First-principles data

hexagonal CrS (P63/mmc)
functional: r2SCAN+SOC
remark: not the ground state
magnetization M: 1.99 μB/atom

rhombohedral KGdTe2 (R-3m), +0.8% [0001] uniaxial strain
functional: HSE06 hybrid DFT
magnetization M: 1.75 μB/atom

tetragonal TiVCo2As2 (P-4m2)
functional: DFT (PBEsol)
magnetization M: 0.16 μB/atom

Mn4S3Se (Cm)
functional: HISS
remark: not the ground state
magnetization M: 2.50 μB/atom

CoCuAl2 (P4/mmm)
functional: r2SCAN meta-GGA
magnetization M: 0.19 μB/atom

cubic Mn3Sn (Pm-3m)
functional: DFT-LDA
remark: not the ground state
magnetization M: 2.32 μB/atom

triclinic MnCr2Se4 (P-1), (001) plane strained biaxially by -3%
functional: HSE06 hybrid DFT
magnetization M: 0.00 μB/atom

orthorhombic Sr2MnO3 (Immm), -1% [010] uniaxial strain
functional: DFT (PBEsol)
magnetization M: 0.52 μB/atom

FeTaTe3 (P21/m)
functional: HSE12
magnetization M: 0.56 μB/atom

D022 VPd3 (I4/mmm), sheared by +3% between the [100] and [001] axes
functional: DFT (PBEsol)
magnetization M: 0.08 μB/atom

trigonal SrMn2Sb2 (P-3m1)
functional: DFT (PBEsol)
remark: not the ground state
magnetization M: 1.34 μB/atom

inverse Heusler Fe2CoSi (F-43m)
functional: r2SCAN meta-GGA
magnetization M: 1.30 μB/atom
observed: saturation moment per atom 1.22 μB (polycrystal, 5 K, SQUID magnetometry at 5 T)